| formula | space group | system | experimental value | functional | remark | result |
|---|---|---|---|---|---|---|
| AlInMnSe4 | I-4 | - | - | HSEsol | - | calculated E_g (direct) 2.55 eV; mass density 4.63 g/cm^3; formation energy with respect to competing phases -3 meV/atom |
| CoIr2 | Immm | - | - | r2SCAN meta-GGA | - | bulk elastic modulus 300 GPa |
| pre-perovskite lead titanate (110) surface | I4/m | - | PbTiO3 (P4mm): ionisation energy 6.9 eV (valence band maximum relative to vacuum) | r2SCAN meta-GGA | - | ionization energy 5.3 eV |
| sodium oxide (Na2O) | Fm-3m | (111) surface | - | the study of adsorption in HSE06 (starting from r2SCAN's structures) | at this coverage | energy of hydrogen adsorption with the Heyd–Scuseria–Ernzerhof (HSE06) functional -0.34 eV |
| Nd2TeS2 | P-3m1 | - | volume 28.33 Å³/atom (diffraction) | r2SCAN meta-GGA | - | volume 29 Å^3/atom |
| W8Ta (101) surface | I4/mmm | - | - | r2SCAN+rVV10 | - | E_surf 4.4 J/m2 |
| ZnHg4TeS4 | I-4m2 | - | - | r2SCAN+rVV10 | - | equilibrium crystal shape (ECS) elongation 1; equilibrium crystal shape (ECS) flatness 1.35; relative area of the most exposed facet family in the Wulff construction 36 %; weighted surface energy γ̄ (Wulff shape) 0.33 J/m2; energy of formation of a 5 nm nanocrystal -0.235 eV atom⁻¹; Wadell sphericity of the Wulff polyhedron 0.89 |
| AgYBaSe3 | Cmcm | - | - | HSE06 hybrid DFT | - | calculated E_g (direct) 2.40 eV; calculated fundamental gap including spin–orbit effects 2.00 eV |